Simulation summary

Within hybrid DFT (HSE06), orthorhombic silver sulphate is found to have a computed band gap of 2.91 eV. Measurements on it find an optical gap of 3.86 eV (at room temperature, by diffuse reflectance, on a polycrystalline sample).

Within hybrid DFT (HSE06), ordered In₀.₂₅Al₀.₇₅As₀.₅P₀.₅ [P3m1, trigonal] is found to have a computed band gap of 2.17 eV.

Cd6Se5Te [P3m1] was studied in HSE12, where its computed band gap equals 1.18 eV.

Cu₂Sc₂Ba₃O₅S₂ [I4/mmm, tetragonal] (-2.25% strain along [001], no Poisson relaxation) was studied in hybrid DFT (HSE06), where its computed band gap equals 2.96 eV. As measured, unstrained Cu2Sc2Ba3O5S2 (I4/mmm) has a band gap of 3.27 eV (powder, diffuse reflectance).

Within PBE0, ZnHg₆S₂Se₅ [R3m, rhombohedral] (with the lattice vectors of Cd₆ZnS₂Se₅) is found to have a computed band gap of 0.68 eV.

Within LMBJ, defect chalcopyrite cobalt thiogallate is found to have a computed band gap of 2.58 eV.

Within HISS, BaRh2AsP [I4mm] is found to have a computed band gap of 0.00 eV.

Within DFT (r2SCAN), Zn₃CuRh₂ [Cmmm, orthorhombic] is found to have a computed band gap of 0.00 eV.

PdFe₂ [Cmmm, orthorhombic] was studied in DFT (PBEsol), where its computed band gap equals 0.00 eV.

ZnKRbO₂ [I4mm, tetragonal] was studied in DFT (LDA), where its computed band gap equals 1.94 eV.

Within hybrid DFT (HSE06), HfTiSi2O8 [C222] is found to have a computed band gap of 4.05 eV.

Within hybrid DFT (HSE06), Ge3Si2C [I-4m2] (remark: doubtful) is found to have a computed band gap of 0.21 eV.